First-principles data

| Crystal | Symmetry | experiment | Method | Result |
|---|---|---|---|---|
| ordered Ga0.125Al0.875N | #8 | - | r2SCAN meta-GGA | fixed-lattice el-ph contribution to dE_g/dT at 300 K -0.40 meV/K; constant-volume zero-point band-gap renormalisation -352 meV; phonon-induced band gap shift at 300 K (fixed lattice, including zero-point motion) -408 meV |
| delafossite silver gallium oxide | #166 | - | r2SCAN meta-GGA | fixed-lattice el-ph contribution to dE_g/dT at 300 K -0.23 meV/K; constant-volume zero-point band-gap renormalisation -171 meV; phonon-induced band gap shift at 300 K (fixed lattice, including zero-point motion) -204 meV |
| chalcopyrite In0.5Ga0.5P | #122 | - | r2SCAN meta-GGA | temperature coefficient of the band gap at 300 K -0.38 meV/K; zero-point renormalization of the band gap -86 meV; band gap renormalization at 300 K -156 meV; thermal shift of the energy gap on going from 0 to 300 K -70 meV; average electronic permittivity εel 9.60 |
| monoclinic indium monoselenide | #12 | - | r2SCAN meta-GGA | fixed-lattice el-ph contribution to dE_g/dT at 300 K -0.55 meV/K; constant-volume zero-point band-gap renormalisation -58 meV; phonon-induced band gap shift at 300 K (fixed lattice, including zero-point motion) -190 meV |
| Mg2GaO2(BO3) | #55 | - | r2SCAN meta-GGA | fixed-lattice el-ph contribution to dE_g/dT at 300 K -0.71 meV/K; constant-volume zero-point band-gap renormalisation -650 meV; phonon-induced band gap shift at 300 K (fixed lattice, including zero-point motion) -752 meV |
| Mg6SeS5 | #12 | - | r2SCAN meta-GGA | dE_g/dT due to thermal expansion at 300 K -0.13 meV/K; ΔEg from zero-point lattice expansion -21 meV; thermal expansion contribution to the band gap renormalization at 300 K (including zero-point expansion) -45 meV |
| ordered Mg0.25Cd0.75Te | #121 | - | r2SCAN meta-GGA | dE_g/dT due to thermal expansion at 300 K -0.06 meV/K; ΔEg from zero-point lattice expansion -13 meV; thermal expansion contribution to the band gap renormalization at 300 K (including zero-point expansion) -21 meV |
| Li2O | Fm-3m | electronic permittivity 2.68 (infrared reflectivity) | r2SCAN meta-GGA | temperature coefficient of the band gap at 300 K -0.44 meV/K; zero-point renormalization of the band gap -633 meV; band gap renormalization at 300 K -681 meV; thermal shift of the energy gap on going from 0 to 300 K -48 meV; average electronic permittivity εel 2.70 |